Calculated properties

With DFT-PBEsol, we obtain for cubic BaZrO3 (Pm-3m) (-1% uniaxial strain along [001]) a volume of 15 Å³ per atom. When unstrained BaZrO3 (Pm-3m) is measured, the volume is 14.73 Å³/atom (diffraction).

With HSE12s, we obtain for TaNi (P4/nmm) a volume of 14 Å³ per atom.